First-principles data

Task: estimate the r²SCAN result for AgBe2AlO4 [P-3m1].
Answer: V/N 8.9 Å³/atom

Q: What does r²SCAN give for Na2PdHg [F-43m, cubic]?
A: The V/N is 20.0 Å³/atom.

Q: What does HSE give for CsTlTe2 [I4/mcm, tetragonal]?
A: The V/N is 41.7 Å³/atom.

Q: What does r²SCAN give for HgIn6Bi2 [R-3m, rhombohedral]?
A: The V/N is 28.2 Å³/atom.

Task: estimate the r²SCAN result for Fe2Ni3Pd3 [R-3m, rhombohedral].
Answer: V/N 12.8 Å³/atom

Q: What does r²SCAN+rVV10 give for PbSbO2I [I4mm, tetragonal]?
A: The V/N is 21.2 Å³/atom.

Q: What does GGA-PBE give for SrPbVI6 [R3]?
A: The V/N is 46.4 Å³/atom.

Q: What does r²SCAN+U give for PbCoF8 [Cmmm, orthorhombic]?
A: The V/N is 13.3 Å³/atom.

Task: estimate the r²SCAN result for FeRhAs [Pnma].
Answer: V/N 13.7 Å³/atom

Q: What does r²SCAN+rVV10 give for LuAuO2 [R-3m]?
A: The V/N is 15.6 Å³/atom.

Measurements on LiEuH3 (Pm-3m) find a volume of 10.87 Å³/atom (diffraction).
Q: What does r²SCAN+rVV10 give for cubic perovskite LiEuH3?
A: The V/N is 10.1 Å³/atom.

Task: estimate the r²SCAN result for filled skutterudite LaOs4P12.
Answer: V/N 15.7 Å³/atom